According to r2SCAN, AgNiP in F-43m has an atomic volume of 15 Å^3/atom.
At the DSH level, AlPSSe3 in P1 shows a calculated band gap of 2.9 eV.
According to SCAN0, ordered In0.25Ga0.25Al0.5P in P-42m has a calculated lowest direct bandgap of 3.139 eV.
In the lab, unstrained Mg2C (cubic, Fm-3m) shows a density of 2.503 g/cm³. At the r2SCAN level, Mg2C in Fm-3m (+1.5% equibiaxial strain in (001)) shows a density ρ of 2.450 g/cm^3, a mean nearest-neighbor separation of 2.372 Å, a distance from carbon to the closest atom in its first coordination shell of 2.372 Å, a maximum first-shell bond length around carbon of 2.372 Å and a strain perpendicular to the (001) plane of 0.047 %.
According to r2SCAN, Cs2PbSeSO8 in R3m (remark: doubtful: two programs disagree under PBEsol) has a lattice parameter c of 23.24 Å.
Measurements on FeP (Pna21) find a volume of 11.65 Å³/atom (diffraction). According to r2SCAN, FeP in Cmcm has an atomic volume of 11 Å^3/atom.
At the r2SCAN+D3(BJ) level, ordered Mg0.25Hg0.25Zn0.5S in I-42m shows a formation energy of -1.0 eV atom⁻¹.
At the PBEsol level, ordered Cs0.25Rb0.25K0.5I in P2/m shows a calculated band gap of 3.8 eV.
According to PBEsol, In3AlAs4 in R3m (+1.6% uniaxial strain along [11-20]) has a min. optical phonon freq. at Γ (imag. as negative) of 35.31 cm⁻¹.
According to MACE-MPA-0 (machine-learned potential), Al4TiGeO10 in Amm2 (in the unit cell of Al4HfTiO10) has a min. optical phonon freq. at Γ (imag. as negative) of 98.67 cm⁻¹.
At the PBEsol level, KNa2TlBr2Cl2 in P2/m shows an atomic volume of 29 Å^3/atom.
At the MACE-MPA-0 (machine-learned potential) level, Fe2AlSi in P4/mmm (-1.2% equibiaxial strain in (100)) shows a min. optical phonon freq. at Γ (imag. as negative) of 200.4 cm⁻¹.